DFT results

rhombohedral Pb3Bi2Te2Se4 (space group No. 166) by hybrid DFT (HSE06) -> calculated bandgap 0.7 eV
tetragonal Cu2FeGeTe4 (space group No. 121) by DFT (r2SCAN) -> largest atomic magnetic moment 3.27 μB, magnetization 0.00 T, magnitude of the spin polarisation P at the Fermi energy 0.0 %, FM stabilisation energy against the most favourable competing order -19 meV per magnetic atom
tetragonal Gd2MnO6 (space group No. 121) by DFT (PBE) -> magnetic moment 0.0 μ_B/atom
monoclinic Cs3AgCl4 (space group No. 5) by r2SCAN+rVV10 -> crystal density 4.27 g/cc, signed distance to the hull of all other phases (positive above) 19 meV atom⁻¹, E_coh 3.25 eV atom⁻¹
tetragonal GeSi2P4 (space group No. 82) by DFT (r2SCAN) -> calculated minimum vertical gap between the valence and conduction bands 1.02 eV
triclinic (As2I4)(NH3) (space group No. 1) by rev-vdW-DF2 -> mean atomic volume 27 Å^3/atom
cubic perovskite CsCuCl3 by r2SCAN+rVV10 -> enthalpy of formation -1.4 eV atom⁻¹
Zn3V4(PO4)6 (space group P-1) by r2SCAN+U -> largest atomic magnetic moment 1.51 μB, magnetization 0.00 T, FM stabilisation energy against the most favourable competing order -10 meV per magnetic atom
monoclinic Ti2SnS5 (space group No. 12) by r2SCAN+rVV10 -> mean atomic volume 22 Å^3/atom
L10 FeNi (space group No. 123) by DFT (r2SCAN) -> magnetic moment 1.8 μ_B/atom; vs expt.: FeNi (alloy, Fm-3m): saturation moment per atom = 1.64 μB (magnetic induction)
monoclinic TlTaOCl4 (space group No. 12) by r2SCAN+rVV10 -> modulus of rigidity 21.7 GPa, E 53.3 GPa
orthorhombic Sr2LaTa3O11 (space group No. 71) by hybrid DFT (HSE06) -> mean atomic volume 14 Å^3/atom; vs expt.: volume = 13.71 Å³/atom (diffraction)
orthorhombic GeSi2O6 (space group No. 43) by DFT (PBE) -> enthalpy of formation -2.4 eV atom⁻¹
trigonal Bi4GeTe7 (space group No. 164) by vdW-DF-cx -> calculated bandgap 0.4 eV; vs expt.: band gap = 0.17 eV (layered, alternating Bi2Te3 quintuple and GeBi2Te4 septuple layers, PbBi4Te7 type, single crystal, 23 K, ARPES)
trigonal ordered Ba0.5Ca0.5MoO4 (space group No. 164) by hybrid DFT (HSE06) -> calculated minimum vertical gap between the valence and conduction bands 6.04 eV, crystal density 3.62 g/cc, signed distance to the hull of all other phases (positive above) 29 meV atom⁻¹
cubic Cs2Au2Si (space group No. 227) by DFT (PBE) -> crystal density 6.43 g/cc, signed distance to the hull of all other phases (positive above) 71 meV atom⁻¹, E_coh 2.63 eV atom⁻¹, DOS at EF 0.69 per eV per atom